Simulation summary

Within the learned potential PET-MAD, at its own relaxed structure and not DFT's, MgBeH4 (space group P3121) is found to have an average atomic volume calculated with a machine-learning force field (MLFF) of 9.17 Å3/atom, a MLIP formation energy of -0.143 eV per atom and a MLIP-predicted energy above the convex hull of competing phases of 38 meV per atom.
Measurements on Na3BiO4 (P2/c) find a volume of 13.08 Å³/atom (diffraction). Na3BiO4 (space group Cmmm) was studied in the learned potential PET-MAD, at its own relaxed structure and not DFT's, where its average atomic volume calculated with a machine-learning force field (MLFF) equals 12.86 Å3/atom and its MLIP-predicted energy above the convex hull of competing phases equals 37 meV per atom.
Mg2WPt3 (space group P4/mmm) was studied in the learned potential PET-MAD, at its own relaxed structure and not DFT's, where its average atomic volume calculated with a machine-learning force field (MLFF) equals 15.46 Å3/atom, its MLIP formation energy equals -0.658 eV per atom and its MLIP-predicted energy above the convex hull of competing phases equals 48 meV per atom.
AuSn2P2 (space group C2/m) was studied in the learned potential PET-MAD, at its own relaxed structure and not DFT's, where its average atomic volume calculated with a machine-learning force field (MLFF) equals 24.33 Å3/atom, its MLIP formation energy equals 0.088 eV per atom and its MLIP-predicted energy above the convex hull of competing phases equals 188 meV per atom.